DFT results

Si$_2$F$_7$ [C2/m]; r²SCAN+D4; atomic volume: 14.9 Å^3/atom
K$_2$AgCuF$_6$ [P2$_1$/m]; r2SCAN; atomic volume: 14.6 Å^3/atom
Lu2ZrO4(SeO4) [I-4]; r2SCAN; atomic volume: 11.9 Å^3/atom
Ba4CdS5 [I4/m]; r2SCAN; atomic volume: 30.6 Å^3/atom
Cs2PbMnF6 [R-3m]; r²SCAN+U; atomic volume: 19.1 Å^3/atom
(As4O6)(P4O9) [R3]; r²SCAN+D4; atomic volume: 14.8 Å^3/atom
Mn$_3$O$_4$F [C2/c]; r²SCAN+U; atomic volume: 11.1 Å^3/atom
LaFe$_2$Al$_2$B [P4/mmm]; PBE; atomic volume: 15.3 Å^3/atom
K2Na2Lu3FeO8 [C2/m]; r²SCAN+U; atomic volume: 13.6 Å^3/atom
BaSc$_2$O$_4$ [C2/c]; r2SCAN; atomic volume: 14.0 Å^3/atom [experiment: volume 14.05 Å³/atom (diffraction)]
NaIrIn$_4$ [Cmme], spin polarisation off; r2SCAN; atomic volume: 23.9 Å^3/atom
BaBe$_2$P$_2$ [I4/mmm]; r2SCAN; atomic volume: 18.1 Å^3/atom